PBEsol gives the Co-Fe compound CoFe (space group R-3m) a cell volume per atom of 11 Å^3/atom. Experiment gives CoFe (Pm-3m) a volume of 11.66 Å³/atom (diffraction).